Computed values

Ta2MoHg (Fm-3m) | PET-OMat-S (machine-learned potential) (remark: without LO-TO splitting) | highest-frequency Γ mode without LO–TO splitting 177 1/cm
HfSTe, sheet | DFT (PBEsol) | near-Fermi-level density of states (DOS, window half-width ≈ 0.2 eV) 0.201 states/eV per atom
TiVO4 (Pc, #7), +3% (010) biaxial strain, out-of-plane dimension fixed | PET-OMat-S (machine-learned potential) | E_strained − E_unstrained 22.01 meV per atom | ⟨σ∥⟩ (tension positive) 10.25 GPa
TiMoAl2 (Pmmm, #47) | TPSS | near-Fermi-level density of states (DOS, window half-width ≈ 0.2 eV) 0.547 states/eV per atom | Fermi velocity averaged over the Fermi surface 4.056 10⁵ m/s
ZB InAs, ε_[111] = +0.75%, uniaxial | SCAN | calculated band gap Eg 0.00 eV [measured: unstrained InAs (zinc blende, F-43m): band gap = 0.36 eV]
ZrO2 (P4_2/nmc, #137), under 5 GPa pressure | DFT (PBE) | V/N 11.3 Å^3/atom [measured: ZrO2 (P42/nmc) at ambient pressure: volume = 11.13 Å³/atom (diffraction)]
RuFe (Cmmm, #65) | PET-OMat-S (machine-learned potential) (remark: without LO-TO splitting) | highest-frequency Γ mode without LO–TO splitting 258 1/cm
In2AlNSb2 (Cm, #8) | SevenNet-0 (machine-learned potential) (remark: doubtful: it relaxed to a cell whose proportions differ from the given one's by over 8%) | ΔEf -0.03 eV/atom
NiAl2 (Immm, #71) | RPBE | ΔEf -0.40 eV/atom
FeO (Fm-3m) | PW91 | magnetic moment 2.00 Bohr magnetons per atom
GaS, sheet, on the lattice of GaSe | HSE06@PBE | electron affinity (EA) 4.23 eV
merenskyite (PdTe2), (0001) in-plane biaxial strain of +1.2% | DFT (PBEsol) | lattice constant a 4.087 Å | c-axis length 5.002 Å | density ρ 8.298 g cm⁻³ | average nearest-neighbour interatomic distance 2.708 Å | shortest bond length from Pd to its first coordination sphere 2.708 Å | longest Pd–X distance (X = first-shell neighbor) 2.708 Å [measured: unstrained PdTe2 (CdI2 type, P-3m1): density = 8.29 g/cm³ (polycrystal); unstrained PdTe2 (merenskyite, P-3m1): a = 4.037, c = 5.132 Å]
SbNbO4 (Pnna, #52) | DFT (PBEsol) (remark: without LO-TO splitting) | highest-frequency Γ mode without LO–TO splitting 891 1/cm
ordered Sn0.4Ge0.6Se0.4Te0.6 (Cm, #8), (001) in-plane biaxial strain of +3% | DFT (PBEsol) | longest Sn–X distance (X = first-shell neighbor) 3.278 Å | strain along the (001) plane normal -1.154 %
TiCoCl6 (R3) | r2SCAN+rVV10 (remark: doubtful) | harmonic average of the effective mass of holes over crystal directions 4.647 m_e
Ca3LuNiO6 (R-3c, #167) | PBE+U | magnetic moment 0.09 Bohr magnetons per atom
ordered CdS0.8Se0.2 (R3m, #160), under 2 GPa pressure | DFT (PBE) | lattice constant a 4.181 Å | c-axis length 51.27 Å | density ρ 4.937 g cm⁻³ | average nearest-neighbour interatomic distance 2.548 Å | shortest bond length from Se to its first coordination sphere 2.616 Å | longest Se–X distance (X = first-shell neighbor) 2.646 Å
CaMg2N2 (P-3m1, #164) | HSE06@PBE | calculated band gap Eg 3.27 eV [measured: band gap = 3.25 eV (powder, optical reflectance)]
B2 RuTi | DFT (PBEsol) | V/N 14.2 Å^3/atom [measured: volume = 14.47 Å³/atom (diffraction)]
MoZrCN (P4/mmm, #123), cell parameters taken from HfZrCN | DFT (r2SCAN) | near-Fermi-level density of states (DOS, window half-width ≈ 0.2 eV) 0.535 states/eV per atom | Fermi velocity averaged over the Fermi surface 5.340 10⁵ m/s | GH 138.1 GPa | Hill-averaged Young's modulus 337.3 GPa | elastic stiffness constant C11 402.0 GPa | elastic stiffness constant C12 103.6 GPa
In6ClBr5 (C2/m) | DFT (r2SCAN) | density ρ 5.068 g cm⁻³ | average nearest-neighbour interatomic distance 3.370 Å | lattice constant a 11.19 Å | unit cell dimension b 7.894 Å | c-axis length 8.793 Å | lattice angle β of the conventional cell 108.6 deg
BiSb3Te6, 2D sheet, +3% in-plane biaxial strain | RPBE+D3 | electron affinity (EA) 4.46 eV
gahnite (ZnAl2O4) | DFT (PBEsol) | ΔEf -2.74 eV/atom [measured: formation enthalpy = -2071.1 kJ/mol (cubic, 298 K)]
ordered Ga0.75Al0.25Sb (R3m, #160) | MACE-MPA-0 (machine-learned potential) | V/N 29.8 Å^3/atom